First-principles data

## Hg6S5Se (P3m1, #156)
PBE+D3(BJ) results
remark: doubtful: it includes the strain energy of another functional's geometry
ΔHf: -0.2 eV per atom

## ordered GaAs0.25Sb0.75 (R3m, #160), (0001) biaxial strain, ε∥ = +4.5%, ε⊥ = 0
DFT (PBEsol) results
⟨dNN⟩: 2.631 Å
shortest Ga nearest-neighbour distance: 2.484 Å
distance from gallium to the furthest atom in its first coordination sphere: 2.711 Å

## La2TiBiO6 (P4/mmm, #123)
DFT (PBE) results
ΔHf: -2.3 eV per atom

## MoSi2C3 (Imm2, #44), -2.25% uniaxial deformation along [100]
DFT-LDA results
theoretical band gap: 0.0 eV

## SnSe2O6 (P21/c)
r2SCAN meta-GGA results
theoretical band gap: 3.6 eV

## HfTaNb2N4 (P2/m, #10), at 2.5 gigapascals
SCAN results
volume per atom: 11 Å³ per atom

## In2Ga8As5Sb5 (Cm)
PET-OMat-S (machine-learned potential) results
ΔHf: -0.2 eV per atom

## Pb2SnTiO6 (R3m, #160)
r2SCAN0 results
theoretical band gap: 5.1 eV

## TaRuCoAl (P4mm)
DFT (PBEsol) results
remark: without LO-TO splitting
top zone-centre optical mode: 374 cm-1

## TaN (P63mc)
LAK results
density of states within about 0.2 eV of the Fermi energy: 0.175 states/eV per atom

## Au5Sn (R32, #155), ε_biax = -0.8% in the (10-10) plane
r2SCAN meta-GGA results
volume per atom: 18 Å³ per atom
lab value: unstrained Au5Sn (R32): volume 17.88 Å³/atom (diffraction)

## ordered Ge1.5Si1.5N4 (P-6, #174), +2% uniaxial deformation along [0001]
DFT (PBEsol) results
length of lattice vector a: 7.802 Å
lattice parameter c: 3.054 Å
D_calc: 4.272 g/cm³
⟨dNN⟩: 1.771 Å
shortest Ge nearest-neighbour distance: 1.829 Å
distance from germanium to the furthest atom in its first coordination sphere: 1.856 Å